Simulation summary

SnGeSSe in P2/m by MACE-MPA-0 (machine-learned potential) -> enthalpy of formation -0.30 eV per atom
K2BeF4 in No. 121 by SCAN -> enthalpy of formation -3.21 eV per atom
ZnPbSrSb2 in No. 36 by LDA (remark: doubtful: it includes the strain energy of another functional's geometry) -> enthalpy of formation -0.40 eV per atom
Zn2PbO3 in No. 71 by vdW-DF-cx -> enthalpy of formation -1.36 eV per atom
Sc4Rh8Zn2InGa in I4/mmm by PET-OMat-S (machine-learned potential) -> enthalpy of formation -0.82 eV per atom
TiNi6Sb in P4/mmm by MACE-MPA-0 (machine-learned potential) -> enthalpy of formation -0.30 eV per atom
Sn5Ge10C in No. 156 by SG4 -> enthalpy of formation 0.29 eV per atom
HgPb4STe4 in No. 107 by r²SCAN -> enthalpy of formation -0.39 eV per atom
HfZr6In in Cmmm, Cmmm order by HSE06 (remark: doubtful: it includes the strain energy of another functional's geometry) -> enthalpy of formation -0.08 eV per atom
ErMg3Te4 in No. 65 by PET-OMat-S (machine-learned potential) -> enthalpy of formation -0.91 eV per atom
Pt2SnS2Se4 in No. 156 by vdW-DF3-opt1 (remark: doubtful: it includes the strain energy of another functional's geometry) -> enthalpy of formation -0.42 eV per atom
Cr2AlC MAX phase in P63/mmc by RPA@r2SCAN -> enthalpy of formation -0.19 eV per atom
YLaO2Te in No. 107 by HSE06 -> enthalpy of formation -3.16 eV per atom
LuNi4Cu3O12 in Im-3 by PBEsol -> enthalpy of formation -1.10 eV per atom
Al2CuPd6 in No. 69 by HSE06 -> enthalpy of formation -0.77 eV per atom
NiNb3W2 in No. 47 by PBEsol -> enthalpy of formation 0.27 eV per atom
RuSrBa2Se6 in No. 148 by TM (remark: doubtful: it includes the strain energy of another functional's geometry) -> enthalpy of formation -1.11 eV per atom
AlPbMn2 in No. 123 by HSE06 (remark: doubtful: it includes the strain energy of another functional's geometry) -> enthalpy of formation 0.25 eV per atom
Ca6Cd2N in Fm-3m by r2SCAN+rVV10 (remark: doubtful: it includes the strain energy of another functional's geometry) -> enthalpy of formation -0.49 eV per atom
Fe2Nb in No. 227 by PET-OMat-S (machine-learned potential) -> enthalpy of formation -0.13 eV per atom [measured: Fe2Nb (C14 Laves (MgZn2 type), P63/mmc): formation enthalpy -40.8 kJ/mol (drop solution calorimetry)]
VCoSi in R-3m by HSE06 -> enthalpy of formation -0.04 eV per atom
Co2LuAs2 in No. 139 by SevenNet-l3i5 (machine-learned potential) -> enthalpy of formation -0.69 eV per atom
Cu3Na2O4 in No. 71 by r²SCAN -> enthalpy of formation -1.01 eV per atom
ScBi2TiO6 in No. 146 by r²SCAN -> enthalpy of formation -2.35 eV per atom
Cd4BeMgS6 in No. 8 by PBEsol -> enthalpy of formation -0.81 eV per atom
TiWMoSe6 in P3m1 by rVV10 -> enthalpy of formation -0.66 eV per atom
As4SSe5 in No. 12 by PBEsol -> enthalpy of formation -0.07 eV per atom
BiCa3ClBr2 in No. 123 by optB88-vdW -> enthalpy of formation -2.02 eV per atom
TiCaBr5 in No. 15 by HSE06 -> enthalpy of formation -1.77 eV per atom
MgBaPF in No. 129 by LDA -> enthalpy of formation -2.21 eV per atom
CuK5P2 in No. 166 by HSE06 -> enthalpy of formation -0.30 eV per atom
hafnium silicate in No. 65 by AM05 -> enthalpy of formation -3.03 eV per atom [measured: HfSiO4 (hafnon (zircon structure), I41/amd): formation enthalpy -2050.6 kJ/mol, or -3.5422 eV/atom (298 K, drop solution calorimetry)]